{"compound": "Ga5NPAs3", "space_group": "Cm", "method": "MS1", "calculated gap between filled and empty levels [eV]": 0.106}
{"compound": "W8Ru6CoNi", "space_group": "Cmmm", "method": "vdW-DF2", "density of states within about 0.4 eV of the Fermi level [states/eV per atom]": 0.830}
{"compound": "TaV5C6", "space_group": "C2/m", "system": "(010) face, 13.3 Å film", "method": "DFT (r2SCAN)", "work function [eV]": 4.3}
{"compound": "NbRhNi", "space_group": "Amm2", "system": "titanium-on-niobium substitution (next to 2 Nb, 4 Ni and 6 Rh), 12.5% Ti", "method": "r2SCAN+rVV10", "density of states within about 0.4 eV of the Fermi level [states/eV per atom]": 0.654}
{"compound": "Li2In4Bi2Se3S", "space_group": "C2", "method": "DFT (r2SCAN)", "formation energy [eV per atom]": -0.7}
{"compound": "Al2Ga2N3P", "space_group": "Pm", "method": "DFT (r2SCAN)", "electron effective mass [electron masses]": 0.22}
{"compound": "Fe4Pt3Pd2", "space_group": "C2/m", "system": "(100) face, 8.0 Å film", "method": "BEEF-vdW", "density of states within about 0.2 eV of the Fermi level [states/eV per atom]": 0.993, "largest spin moment on one atom [μB]": 3.232}
{"compound": "La3Rh9P2", "space_group": "P-3m1", "method": "DFT (r2SCAN)", "density of states within about 0.4 eV of the Fermi level [states/eV per atom]": 0.601}
{"compound": "GeSiO4", "space_group": "P21/c", "system": "(001) surface, 9.4 Å film", "method": "DFT-PBEsol", "electron affinity [eV]": 4.7}
{"compound": "CsAuClF2", "space_group": "C2/m", "method": "hybrid DFT (HSE06)", "remark": "doubtful: it relaxed to a cell whose proportions differ from the given one's by over 8%", "volume [Å³ per atom]": 30}
{"compound": "GeC (germanium carbide)", "space_group": "P42/mnm", "method": "PET-OMat-S (machine-learned potential)", "elastic constant C44 [GPa]": 120.2, "Poisson's ratio (Hill average)": 0.186, "Vickers hardness (empirical estimate) [GPa]": 18.30, "longitudinal speed of sound in a polycrystal [km/s]": 7.566, "transverse speed of sound in a polycrystal [km/s]": 4.698, "elastic Debye temperature [K]": 659.2}
{"compound": "Sr3InO", "space_group": "Pmma", "system": "neutral In vacancy, 30-atom cell, from the pure elements", "method": "DFT-PBEsol", "formation energy [eV]": 1.2}
{"compound": "Ru5Ni2", "space_group": "R-3m", "system": "(11-20) face, 6.6 Å film", "method": "hybrid DFT (HSE06)", "remark": "doubtful: it includes the strain energy of another functional's geometry", "surface energy [J/m²]": 2.7}
{"compound": "Li3SrTa4O12", "space_group": "Im-3", "system": "Cu substituting for Li, 1 in 6", "method": "hybrid DFT (HSE06)", "density of states within about 0.4 eV of the Fermi level [states/eV per atom]": 0.125}
{"compound": "BaV2O6 (barium metavanadate)", "space_group": "C2/m", "method": "hybrid DFT (HSE06)", "remark": "doubtful: it includes the strain energy of another functional's geometry", "formation energy [eV per atom]": -2.7, "observed": "BaV2O6 (C222): formation enthalpy -2280 kJ/mol (298 K, thermochemical tables)"}
{"compound": "Ti2CrSi2", "space_group": "P4/mbm", "method": "SevenNet-0 (machine-learned potential)", "volume [Å³ per atom]": 14}
{"compound": "In2Te", "space_group": "P-3m1", "method": "hybrid DFT (HSE06)", "remark": "doubtful: it includes the strain energy of another functional's geometry", "formation energy [eV per atom]": -0.2, "observed": "In2Te (orthorhombic, Pnnm): formation enthalpy -79.9 kJ/mol (298 K)"}
{"compound": "MoNi2", "space_group": "P6/mmm", "system": "(10-11) surface, 10.2 Å film", "method": "DFT-PBEsol", "work function [eV]": 4.9}
{"compound": "Cs2ThCl6", "space_group": "Fm-3m", "method": "OFR2", "calculated widest gap near the Fermi level [eV]": 4.855, "calculated gap between filled and empty levels [eV]": 4.855}
{"compound": "CaNb2O6 (calcium metaniobate)", "space_group": "C2/m", "system": "(010) face, 7.6 Å film", "method": "hybrid DFT (HSE06)", "ionization energy [eV]": 7.6}
{"compound": "TiHfTaSe6", "space_group": "P3m1", "system": "neutral interstitial tantalum, 36-atom cell, from the pure elements", "method": "HSE06+D3(BJ)", "remark": "doubtful: it includes the strain energy of another functional's geometry", "formation energy [eV]": -1.0}
{"compound": "BaCu2P2", "space_group": "Cmme", "method": "DFT (r2SCAN)", "density of states within about 0.4 eV of the Fermi level [states/eV per atom]": 0.352}
{"compound": "IrPtGe4", "system": "thin (110)-oriented layer, about 8 Å thick", "method": "HSEsol", "remark": "doubtful", "density of states within about 0.2 eV of the Fermi level [states/eV per atom]": 0.346}
{"compound": "PtTa2S4Se2", "space_group": "C2/m", "system": "2D sheet, 2 layers", "method": "r2SCAN+D3(BJ)", "mean distance to the nearest neighbour [Å]": 2.424, "height between the outermost atoms [Å]": 9.498, "mean spacing of the layers [Å]": 5.990}